Calculated properties

compound	space group	system	observed	method	V/N [Å^3/atom]
Ca4 N8 Nb1 Ta3	P2/m	-	-	r2SCAN	12.1
Au2 Cd1 S4 Si1	I-42d	-	-	r2SCANh	27.3
tantalum carbide	P6$_{3}$/mmc	-	TaC (Fm-3m): volume = 11.04 Å³/atom (diffraction)	r2SCAN+rVV10	11.1
KCd4ScTe6	P-3m1	-	-	r2SCAN	34.6
Mg1 O6 Ru2	P4$_{2}$/mnm	-	-	r2SCAN	10.6
O16 Pb1 Sn7	Cmmm	-	-	r2SCAN+rVV10	12.2
Be6 Co1	R-3	-	-	r2SCAN	8.2
Li1 S4 Sc3	R-3m	-	-	r2SCAN+rVV10	17.6
PdPtBe4	P4/mmm	-	-	r2SCAN	10.3
CsTaW2N6	I41/a	-	-	r2SCAN	21.5
Ti2FeRu	Fm-3m	-	-	r2SCAN	13.6
Ca11 N10 Si2	Cm	spin-paired calculation	-	r2SCAN	17.6
magnesium metasilicate	Pbca	-	volume = 10.39 Å³/atom (diffraction)	r2SCAN	10.4
Li5Zr5Os4AlSn5	I-4	-	-	r2SCANh	17.2
K2 Mo1 N12 Nb2 Si6	P-62m	-	-	r2SCAN	11.5
Co1 Ir2 Mg1 Sb3 Ta1 V1	Pna2$_{1}$	-	-	r2SCAN	17.6
Cu1 Mg9 O10	C2/m	-	-	r2SCAN+U	9.3
Ba2 Pd1	I4$_{1}$/amd	-	-	r2SCAN	46.1
Ge1 Na3	P4$_{2}$/mnm	-	-	r2SCAN	30.3
Pt8Zn3Si5	Pm	-	-	r2SCAN	15.2
yttrium oxyorthogermanate	C2/c	-	volume = 14.09 Å³/atom (300 K, diffraction)	HSE06	14.2
Cd1 La3 O14 Rh4	C2	-	-	r2SCAN	12.6
Ga12 Ni1 O19	C2/m	-	-	r2SCAN	10.4
fluorite-type platinum dialuminide	Fm-3m	-	volume = 17.20 Å³/atom (diffraction)	r2SCAN	17.1
inverse trirutile Cr$_{2}$WO$_{6}$	P4$_{2}$/mnm	-	volume = 10.35 Å³/atom (diffraction)	r2SCAN+U	10.4
Mg2 O16 Zr7	P-1	-	-	r2SCAN	11.7
Sb1 Te4	R-3m	-	-	rev-vdW-DF2	32.1
Co2 K1 P2	I4/mmm	-	-	r2SCAN	17.5
Cu3 K5 O4	Cmc2$_{1}$	-	-	r2SCAN+U	20.9
B2 LaMg	-	-	volume = 31.29 Å³/atom (diffraction)	PBEsol	29.9
As2 Cr2 Fe2 O9	Pbam	-	-	r2SCAN+U	12.4
O3-NaScO$_{2}$	-	-	volume = 11.77 Å³/atom (diffraction)	r2SCAN	11.6